First-principles data

With PBEsol, we obtain for 6H-ZnS (P = 1.5 GPa) (remark: without LO-TO splitting) a highest Γ-point phonon frequency of 346 cm^-1. Experimentally, ZnS (F-43m) at ambient pressure has a highest zone-centre phonon of 278 cm⁻¹ (at 16 K, by Raman scattering). Calculations on Cs2Na2Mg4SbAs3 (I4mm, #107) ((001)-plane biaxial strain: -3.6%) with r2SCAN (remark: without LO-TO splitting) yield a highest Γ-point phonon frequency of 364 cm^-1. Calculations on rock-salt MgSe (ε = +3.6% along [001], all other strain components zero) with PBEsol (remark: without LO-TO splitting) yield a highest Γ-point phonon frequency of 194 cm^-1. Calculations on V4NbC4 (I4/m, #87) with PBEsol (remark: without LO-TO splitting) yield a highest Γ-point phonon frequency of 713 cm^-1. Calculations on thortveitite-type Sc2Si2O7 with r2SCAN (remark: without LO-TO splitting) yield a highest Γ-point phonon frequency of 1164 cm^-1. With PBEsol, we obtain for Tl2Se (P-3m1) (remark: without LO-TO splitting) a highest Γ-point phonon frequency of 100 cm^-1. Calculations on Mg2CdZn3Te6 (P3m1, #156) ((0001)-plane biaxial strain: +1.6%) with PBEsol (remark: without LO-TO splitting) yield a highest Γ-point phonon frequency of 279 cm^-1. Calculations on β-GaN (P = 6 GPa) with PBEsol (remark: without LO-TO splitting) yield a highest Γ-point phonon frequency of 558 cm^-1. Experiment gives GaN (F-43m) at ambient pressure a highest zone-centre phonon of 552 cm⁻¹. With SevenNet-0 (machine-learned potential), we obtain for IrRhPt10 (I4/mmm, #139) (P = 1.5 GPa) (remark: without LO-TO splitting) a highest Γ-point phonon frequency of 166 cm^-1. Calculations on BaPt2BAs (I4mm, #107) with PET-OMat-S (machine-learned potential) (remark: without LO-TO splitting) yield a highest Γ-point phonon frequency of 407 cm^-1. With PBEsol, we obtain for Sr3VPO8 (R3m) (remark: without LO-TO splitting) a highest Γ-point phonon frequency of 1010 cm^-1. Calculations on zinc-blende MgTe with PBEsol (remark: without LO-TO splitting) yield a highest Γ-point phonon frequency of 240 cm^-1. Experimentally, MgTe (phase not stated) has a zone-centre TO phonon of 235 cm⁻¹ (300 K, Raman spectroscopy).